At the HSE06+D3 level, ScI3 (R-3) (-3% biaxial strain in the (0001) plane) shows a volume of 38 Å³ per atom.

At the DFT-PBEsol level, double perovskite Ba2ScNbO6 (Fm-3m, no. 225) shows a volume of 14 Å³ per atom.

When unstrained Nb3Rh (Pm-3n) is measured, the volume is 16.73 Å³/atom (diffraction). According to DFT-HSE06, Cr3Si-type Nb3Rh (under biaxial strain of +2% in the (111) plane) has a volume of 17 Å³ per atom.

According to PET-OMat-S (machine-learned potential), omega-Nb (remark: without LO-TO splitting) has a highest zone-center phonon of 187 cm⁻¹.

At the DFT-r2SCAN level, FrCsIn2S4 (C2) shows a hole mass (harmonic mean over directions) of 1.575 m_e, a highest zone-centre vibration of the computed cell of 342.8 cm⁻¹ and an energy of mixing from FrInS2 and CsInS2 in the C2/c structure of 0.835 meV/atom.

When In0.5Al0.5P (zincblende random alloy, F-43m) is measured, the smallest direct gap is 2.6 eV (film, low-temperature optical absorption). According to r2SCAN+D4, InAlP2 (R3m) (+3% biaxial strain in the (11-20) plane) has a theoretical smallest direct gap of 1.364 eV.

According to DFT-PBEsol, NaAu3TiTe4 (P-43m) has a hole mass (harmonic mean over directions) of 0.282 m_e.

At the PET-OMAD-S (machine-learned potential) level, cubic ZrNbV4 (F-43m, no. 216) (+1% uniaxial deformation along [111], cell otherwise fixed) (remark: without LO-TO splitting) shows a highest zone-center phonon of 312 cm⁻¹.

At the SevenNet-0 (machine-learned potential) level, rhombohedral SrAg2Ga (R-3m, no. 166) (uniaxially strained by -1.6% along [1-100]) shows an energy relative to the unstrained cell of 1.079 meV/atom and a uniaxial stress, positive in tension of -0.866 GPa.

According to DFT-HSE06, cubic Cs2NaIrCl6 (Fm-3m, no. 225) (uniaxially strained by +0.8% along [110]) has a theoretical smallest direct gap of 3.069 eV.

According to GW (G₀W₀@r2SCAN), rhombohedral KRb2TlCl6 (R-3, no. 148) has a theoretical band gap of 5.1 eV.

At the r2SCAN+D3(BJ) level, tetragonal KRbRuS2Cl4 (I-4m2, no. 119) shows a volume of 25 Å³ per atom.